## AsAuCl6K2 (#225)
PBEsol results
lattice parameter a: 10.16 angstrom
ρ_calc: 3.564 g/cm³
average nearest-neighbor distance: 2.719 angstrom

## Ag2Al8PtRu (#5)
PET-OMat-S (machine-learned potential) results
softest optical mode frequency at q = 0 (negative if unstable): 49.47 cm^-1

## Cd2Hg5S7 (#160)
Stillinger-Weber (force field) results
V/N: 25.0 Å³ per atom

## GeBiGaTe4, sheet
rev-vdW-DF2 results
remark: doubtful
electron work function: 4.68 eV

## HfZrO4 (P-4m2), +4.5% shear strain between [001] and [110]
MACE-MPA-0+D3(BJ) (machine-learned potential) results
remark: without LO-TO splitting
highest Γ-point phonon frequency: 643 cm^-1

## CdHgSSe (#160)
Stillinger-Weber (force field) results
V/N: 26.4 Å³ per atom

## RuTiV2O8 (Cm)
PBE results
electronic density of states near the Fermi level (within about 0.4 eV): 0.277 states/eV per atom
spin polarization around the Fermi energy: 29.93 %
largest on-site spin moment: 0.325 Bohr magnetons

## Bi6In5Tl (#115)
PBEsol results
formation enthalpy: -0.01 eV atom⁻¹

## AgAu2InSn4 (#10), same cell size and shape as Au2CuInSn4
r2SCAN results
electronic density of states near the Fermi level (within about 0.2 eV): 0.399 states/eV per atom

## HgMgSe2 (#156), P3m1 site ordering, fraction of unlike pairs = 25%
r2SCAN results
V/N: 27.9 Å³ per atom

## As3In4P (#160)
PET-OMat-S (machine-learned potential) results
formation enthalpy: -0.23 eV atom⁻¹

## CrGeTe3, ultrathin sheet, in-plane εxx = εyy = +1.6%
rSCAN results
largest on-site spin moment: 3.258 Bohr magnetons

## P2PbSi (#160), -1.6% isotropic strain within the (0001) plane
HSE06 results
calculated electronic band gap: 0.23 eV

## AlO4ScZn (#160), +0.75% isotropic strain within the (0001) plane
PBE results
remark: doubtful
hole effective mass mh* harmonically averaged over directions: 1.803 mₑ

## GeO8Si2Sn (#5), -3% isotropic strain within the (001) plane
PBE results
V/N: 15.4 Å³ per atom

## Pb2HfZrO6 (P4mm)
PBEsol results
hole effective mass mh* harmonically averaged over directions: 0.560 mₑ

## Au (#225), at 2 GPa
TPSS results
electronic density of states near the Fermi level (within about 0.2 eV): 0.280 states/eV per atom
⟨vF⟩: 13.58 10⁵ m/s
directionally averaged bare plasma frequency: 8.957 eV
bulk resistivity × MFP, directional mean: 8.441 10⁻¹⁶ Ω m²
experiment: Au (Fm-3m) at ambient pressure: plasma energy 9 eV (Drude, interband term separate)

## In2STe (#69)
PET-MAD-S 1.6 (machine-learned potential) results
formation enthalpy: -0.47 eV atom⁻¹

## HfO6Pb2Sn (#99)
PW91 results
remark: doubtful: it includes the strain energy of another functional's geometry
formation enthalpy: -1.98 eV atom⁻¹

## RuGa (Pm-3m), on the lattice of RuSi
WC results
electronic density of states near the Fermi level (within about 0.2 eV): 0.779 states/eV per atom
⟨vF⟩: 5.339 10⁵ m/s

## WSe3 (P4/nmm)
PET-MAD-S 1.6 (machine-learned potential) results
remark: without LO-TO splitting
highest Γ-point phonon frequency: 335 cm^-1

## AlN3ScY (#8)
PBEsol results
hole effective mass mh* harmonically averaged over directions: 0.429 mₑ

## CuFeNi4S8 (#216)
WC results
calculated electronic band gap: 0.00 eV

## B6N5P (#8)
revPBE results
remark: doubtful: it includes the strain energy of another functional's geometry
formation enthalpy: -0.80 eV atom⁻¹

## AsBrLi2Rb2 (#160)
r2SCAN results
remark: doubtful: it includes the strain energy of another functional's geometry
formation enthalpy: -0.82 eV atom⁻¹

## AlInSb2 (#115), biaxially strained by +2% in the (110) plane, cell otherwise fixed
PBEsol results
strain energy Es: 8.101 meV per atom
mean biaxial stress (tension positive): 1.959 GPa

## Ni2In3 (P-3m1)
LDA results
remark: doubtful: it includes the strain energy of another functional's geometry
formation enthalpy: -0.13 eV atom⁻¹
experiment: formation enthalpy -104 kJ/mol, or -0.215 eV per atom (at 298 K)

## cubic GaP
PBE results
calculated Eg^dir: 1.571 eV
experiment: smallest direct gap 2.74 eV (approximate)

## BiO6Pb2Ta (#53)
MACE-MPA-0 (machine-learned potential) results
formation enthalpy: -1.82 eV atom⁻¹

## LuReNiAl (F-43m), +1.2% biaxial strain in the (001) plane
PBEsol results
calculated electronic band gap: 0.00 eV

## O8Si2SnTi (#5)
PBEsol results
formation enthalpy: -2.46 eV atom⁻¹

## AlC3Hf2 (#164)
revPBE results
electronic density of states near the Fermi level (within about 0.2 eV): 0.439 states/eV per atom